{"compound": "ScAl3N4", "space_group": "P3m1", "system": "-0.5% biaxial strain in the (0001) plane", "method": "hybrid DFT (HSE06)", "computed minimum direct energy gap [eV]": 4.204}
{"compound": "LiAg3I4", "space_group": "I-42m, #121", "method": "DFT (r2SCAN)", "remark": "without LO-TO splitting", "highest optical phonon frequency at Γ [1/cm]": 271}
{"compound": "GaAl2N3", "space_group": "I4/mmm, #139", "system": "-1.6% biaxial strain in the (001) plane", "method": "HSE06+BSE", "refractive index at λ = 589 nm from the Bethe–Salpeter equation": 2.346, "measured": "GaAl2N3 (alloy, P63mc): refractive index = 2.211 (film, along c, prism coupling at 632.8 nm)"}
{"compound": "B2 NiAl", "space_group": "Pm-3m", "system": "+4.5% shear strain between [001] and [110]", "method": "optB88-vdW", "frequency of the lowest Γ-point optical mode (negative values denote imaginary frequencies) [1/cm]": 249.5}
{"compound": "PbCdSn2Te4", "space_group": "P2/m, #10", "system": "-0.8% uniaxial strain along [001]", "method": "hybrid DFT (HSE06)", "V/N [Å^3/atom]": 31.6}
{"compound": "Ca3Sn2GeTe6", "space_group": "P1, #1", "method": "PBE0", "remark": "doubtful: it includes the strain energy of another functional's geometry", "mixing energy relative to CaGeTe2 and CaSnTe2 in the Pm structure [meV per atom]": 4.422}
{"compound": "Ca2AuCu3", "space_group": "Cm, #8", "method": "HSEsol+SOC", "D(E) averaged from about 0.2 eV below to about 0.2 eV above E_F [states/eV per atom]": 0.317}
{"compound": "cubic cadmium(II) telluride", "method": "DFT (PBEsol)", "computed minimum direct energy gap [eV]": 0.623, "measured": "band gap = 1.5 eV (bulk)"}